Calculated properties

| Crystal | Space group | Functional | Bulk modulus [GPa] | experiment |
|---|---|---|---|---|
| monoclinic LaAsO3 | P21/m | r2SCAN meta-GGA | 107 | - |
| Mg2Pd4Cu3 | C2/m | r2SCAN meta-GGA | 135 | - |
| monoclinic YAu2(SO4)4 | C2/m | r2SCAN meta-GGA | 45 | - |
| orthorhombic Ba2FeScO5 | Cmc21 | r2SCAN+U | 86 | - |
| tetragonal TiRh4Al3 | P4/mmm | r2SCAN meta-GGA | 213 | - |
| monoclinic Y6PTe3S2 | C2/m | r2SCAN+rVV10 | 80 | - |
| monoclinic Y5TaN6 | C2/m | r2SCAN meta-GGA | 194 | - |
| tetragonal BaAgTeCl | P4/nmm | r2SCAN+rVV10 | 39 | - |
| NiFeO(PO4) | Pnma | r2SCAN+U | 153 | - |
| tetragonal CaCoRhB2 | I-4m2 | r2SCAN meta-GGA | 101 | - |
| orthorhombic Ca2Ga2Sn2O9 | Pbcn | r2SCAN meta-GGA | 127 | - |
| tetragonal Ba2SbTe5 | I4mm | r2SCAN+rVV10 | 38 | - |
| orthorhombic La3SiTe2 | Immm | r2SCAN+rVV10 | 59 | - |
| tetragonal Ti2CrIn | P4/mmm | r2SCAN meta-GGA | 122 | - |
| hexagonal HfZrSnC | P63mc | r2SCAN meta-GGA | 142 | - |
| Mg2ZnSb2 | Ibam | r2SCAN meta-GGA | 48 | - |
| orthorhombic Rb2AgBr3 | Pnma | r2SCAN+rVV10 | 18 | bulk modulus 17.5 GPa (single crystal, 293 K, single-crystal X-ray diffraction in a diamond anvil cell) |
| HoRu2P2 | I4/mmm | r2SCAN meta-GGA | 182 | - |
| hexagonal Ti3Ni2Au3 | P-62m | r2SCAN meta-GGA | 166 | - |
| YBi2InO6 | P21/c | r2SCAN meta-GGA | 135 | - |
| orthorhombic Ca2Cu3 | Cmce | r2SCAN meta-GGA | 57 | - |
| TiSe3 | P21/m | r2SCAN+rVV10 | 39 | - |
| tetragonal RhPd5 | P4/mmm | r2SCAN meta-GGA | 190 | - |
| orthorhombic Sc2ZnIn3 | Fmmm | r2SCAN meta-GGA | 75 | - |